DFT results

SiSn in F-43m by PET-OMat-S (machine-learned potential) => G$_{VRH}$ 36.53 GPa, VRH-averaged elastic modulus E 88.91 GPa, c$_{11}$ 87.60 GPa, c$_{12}$ 34.76 GPa, c$_{44}$ 45.38 GPa, ν$_{H}$ 0.217
Cd2SnSiO6 in R3 by PET-OMat-S (machine-learned potential) => cell volume per atom 12.1 Å^3/atom
trigonal lithium hexafluorostannate in P-31m, #162 by DFT (PBE) (remark: without LO-TO splitting) => highest Γ-point phonon frequency 531 cm^-1
orthorhombic titanium(III) oxychloride in Pmmn, #59 by r2SCAN+D3(BJ) => electronic DOS in a window of about ±0.2 eV centered on the Fermi energy 0.518 states/eV per atom
Pb3ZrTi2O9 in Pm, +3.6% biaxial strain in the (001) plane, other dimensions held by DFT (PBEsol) (remark: doubtful) => harmonic average of the effective mass of holes over crystal directions 0.648 m₀
hexagonal Mn$_{6}$ZnSn$_{6}$ in P6/mmm, #191 by DFT (PBE) => formation enthalpy 0.07 eV per atom
alpha-gallium oxide in R-3c, #167, strained +4.5% in shear between [0001] and [1-100] by HSE06@PBE => calculated energy gap 4.38 eV; vs experimental value: unstrained Ga2O3 (α, corundum, R-3c): band gap = 5.1 eV
monoclinic Li$_{2}$CoRhO$_{4}$ in C2/m, #12 by SCAN => effective mass of electrons 1.65 m₀
rhombohedral B$_{2}$NP in R3m, #160, +1.6% isotropic strain within the (11-20) plane by DFT-LDA => E$_{strain}$ 7.804 meV atom⁻¹, avg. in-plane stress (+ = tension) 8.836 GPa
BaCaTi2O6 in P4/mmm, -0.8% uniaxial strain along [110] by DFT (PBE) => cell volume per atom 12.3 Å^3/atom
Ti9Nb in P-6m2, +3% uniaxial strain along [0001] by DFT (PBEsol) => calculated energy gap 0.00 eV; vs experimental value: unstrained Nb0.1Ti0.9 (alloy): band gap = 0 eV (a metal, no gap)
PtInAl in F-43m, +3.6% biaxial strain in the (001) plane, other dimensions held by DFT (PBE) => calculated energy gap 0.00 eV
rhombohedral ordered AlP$_{0.5}$As$_{0.5}$ in R3m, #160, +3% isotropic strain within the (0001) plane by PBE+D3(BJ) => calculated smallest direct gap 1.630 eV
tetragonal TiMoN in I-4m2, #119, uniaxial [001] strain of +2% by DFT (PBEsol) => average strain perpendicular to the loading direction -0.453 %
monoclinic Nb$_{2}$Mo$_{2}$Se$_{5}$Te$_{3}$ in Pm, #6, uniaxial [001] strain of +0.8% by r2SCAN+rVV10 => electronic DOS in a window of about ±0.4 eV centered on the Fermi energy 0.379 states/eV per atom, E$_{strain}$ 0.120 meV atom⁻¹, longitudinal stress in uniaxial tension (+) or compression (−) 0.370 GPa
rhombohedral ScBiFe$_{2}$O$_{6}$ in R3, #146 by DFT-LDA => largest local magnetic moment (spin contribution) 3.473 μ_B
tetragonal arsenic pentafluoride in I4/m, #87, -1.6% isotropic strain within the (001) plane by PBE+D3(BJ) (remark: doubtful) => cell volume per atom 13.3 Å^3/atom; vs experimental value: unstrained AsF5 (P63/mmc): volume = 15.42 Å³/atom (diffraction)
spinel Sn3N4 in Fd-3m by PET-MAD-S 1.6+D3(BJ) (machine-learned potential) => cell volume per atom 13.1 Å^3/atom
21R-silicon carbide by r2SCAN meta-GGA => crystallographic density D$_{x}$ 3.224 g/cc, mean distance to the closest neighbouring atom 1.885 Å, cell parameter a 3.078 Å, c-axis lattice parameter 52.85 Å, shortest Si–X distance (X any atom) 1.884 Å; vs experimental value: a = 3.073, c = 52.78 Å (21R); SiC (4-layer polytype, P63mc): density = 3.2 g/cm³ (ceramic, sintered, mixed 4H/6H, powder with 1.69 wt% O)
trigonal Hf$_{3}$V$_{2}$S$_{2}$Se$_{8}$ in P3m1, #156, uniaxial [1-100] strain of +2.4% by PBE+D3(BJ) => average strain perpendicular to the loading direction -0.517 %
monoclinic HfNi₄Si₄Sr in C2/m, No. 12, (010) biaxial strain, ε = +3% by DFT (PBEsol) => maximum first-shell Hf–neighbour separation r$_{max}$ 3.162 Å, ε$_{zz}$ (z normal to the (010) plane) -2.630 %
trigonal Au$_{3}$In$_{2}$ in P-3m1, #164, +1% isotropic strain within the (0001) plane by r2SCAN meta-GGA => cell volume per atom 21.5 Å^3/atom
orthorhombic PtPdGeSi in Pmc2$_{1}$, #26, uniaxial [001] strain of +1.6% by r2SCAN meta-GGA => cell volume per atom 15.7 Å^3/atom
W$_{3}$S$_{4}$Se$_{2}$, freestanding sheet by SCAN (remark: doubtful) => conduction band minimum below the vacuum level 3.50 eV